| Formula | Space group | System | lab value | Functional | Result |
|---|---|---|---|---|---|
| delafossite AgAlO2 | R-3m, No. 166 | - | band gap = 3.2 eV (3-layer polytype, powder, diffuse reflectance) | HSE06 | calculated widest band gap in the vicinity of the Fermi level 2.826 eV; calculated E_LUMO − E_HOMO 2.826 eV |
| (110) BaAgAsTe3 surface | P2_1/m, No. 11 | 11.6 Å film | - | rev-vdW-DF2 | E_vac − E_CBM 3.35 eV |
| (100) CaMg2Ir surface | Cmcm, No. 63 | 10.6 Å film | - | MACE-MPA-0 (machine-learned potential) | surface energy γ 0.92 J m⁻² |
| In6NP5 | P3m1, No. 156 | neutral O_i center, 36-atom cell | - | PBEsol | calculated E_LUMO − E_HOMO 0.000 eV |
| Cs3CdH5 | I4/mcm, No. 140 | - | a = 8.424, c = 12.592 Å | HSE06 | unit-cell edge length a 8.445 Å; lattice parameter c 12.75 Å |
| (010) ScBi3Se6 surface | P2_1/m, No. 11 | 6.0 Å film | - | r2SCAN | surface energy γ 0.47 J m⁻² |
| stannite CuMn2InSe4 | - | neutral Mn_i center, 32-atom cell | - | N12 | total spin moment m_s of the cell 5 μ_B; largest single-site spin moment (m_max) 4.027 μ_B |
| (001) V5Al2 surface | C2/m, No. 12 | 6.6 Å film | - | PBEsol | mean density of states in a window of roughly ±0.2 eV centred on E_F 1.273 states/eV per atom |